According to DFT-PBEsol, CuGeZr [P-62m, #189] has an E_form of -0.6 eV atom⁻¹.

Experiment gives MgTe2 (Pa-3) a volume of 28.89 Å³/atom (diffraction). According to PET-OMAD-S (machine-learned potential), magnesium ditelluride [Pnnm, #58] has a volume per atom of 30 Å3/atom.

At the DFT-r2SCAN level, ordered Mg0.25Cd0.75Te [Amm2, #38] shows a volume per atom of 35 Å3/atom.

According to DFT-r2SCAN, HgInPS [R3m, #160] has a volume per atom of 26 Å3/atom.

At the r2SCAN+SOC level, Ag3Bi4ZnZr4 [I4mm, #107] (at the lattice parameters of Mg3ZnZr4Bi4) shows a theoretical E_gap of 0.0 eV.

At the DFT-r2SCAN level, Ca2STe4Zn3 [R3m, #160] shows an effective mass of electrons of 0.16 m_0.

According to AM05, ordered InP0.4Sb0.6 [I-4m2, #119] has a theoretical E_gap of 0.0 eV.

At the DFT-r2SCAN level, NbRh5 [Cmmm] (+2.4% biaxial strain in the (001) plane) shows a lowest zone-center optical phonon frequency (negative if imaginary) of 122.3 cm⁻¹.

Experiment gives AgInS2 (I-42d) a band gap of 1.9 eV (chalcopyrite, direct, at unspecified low temperature, electroreflectance). According to B3LYP, chalcopyrite AgInS2 [I-42d] has a theoretical E_gap of 1.7 eV.

According to DFT-PBEsol, AlCuNi [Cmcm, #63] (remark: without LO-TO splitting) has a highest phonon wavenumber at q = 0 (without LO–TO splitting) of 344 cm⁻¹.

According to optB88-vdW+SOC, NbO4Ti [I-4m2, #119] has a density of states N(E) averaged over approximately EF ± 0.2 eV of 0.616 states/eV per atom, a max. atomic spin moment ms of 0.436 μ_B and a largest orbital moment magnitude on any atom of 0.014 μ_B.

According to PET-OMat-S (machine-learned potential), CoPtFe [Imm2] has a lowest zone-center optical phonon frequency (negative if imaginary) of 159.5 cm⁻¹.

According to DFT-r2SCAN, Cs2GeTe4Zn [I-42m, #121] (at the lattice parameters of Cs2ZnSnTe4) (remark: without LO-TO splitting) has a highest phonon wavenumber at q = 0 (without LO–TO splitting) of 226 cm⁻¹.

According to DFT-r2SCAN, Al3IrNiPt [P4mm, #99] has a cell parameter a of 2.943 Å, a c of 9.152 Å, a density ρ of 11.04 g cm⁻³, an average nearest-neighbor distance ⟨dNN⟩ of 2.552 Å and a mean separation ⟨d⟩ between iridium and its 14 closest neighbors of 2.758 Å.

According to N12-SX, C2SiTi [P-4m2, #115] (+1.6% [100] uniaxial strain) has a theoretical E_gap of 1.7 eV.

According to DFT (LDA), N2SeZr2 [P6_3/mmc, #194] has a volume per atom of 15 Å3/atom.

Experimentally, ZrGe (Pnma) has a resistivity of 61.8 μΩ cm (298 K). At the DFT-r2SCAN level, ZrGe [Pnma] shows a ρ(300 K) of 27 μΩ-cm.

According to PET-OMat-S+D3(BJ) (machine-learned potential), Al3AsP2 [P-4m2, #115] (P = 2 GPa) has a volume per atom of 21 Å3/atom.

According to DFT-HSE06, Bi3GaHf2 [P-4m2, #115] has a volume per atom of 24 Å3/atom.

At the DFT-r2SCAN level, Ca3Nb2O8 [C2/m, #12] (remark: without LO-TO splitting) shows a highest phonon wavenumber at q = 0 (without LO–TO splitting) of 838 cm⁻¹.

At the DFT-r2SCAN level, ordered Hg0.5Cd0.5Se0.75Te0.25 [Pm, #6] (biaxially strained by +0.75% in the (100) plane) shows a lowest zone-center optical phonon frequency (negative if imaginary) of 18.56 cm⁻¹.

According to DFT-PBEsol, ordered GeS0.5Se0.5Te [C2, #5] has a bulk elastic modulus of 20 GPa.

At the HSE12s level, alpha-IrV [Cmmm, #65] shows a theoretical E_gap of 0.0 eV.

According to SevenNet-l3i5 (machine-learned potential), Mg3NbPt6Ta2 [Cmmm, #65] has a volume per atom of 17 Å3/atom.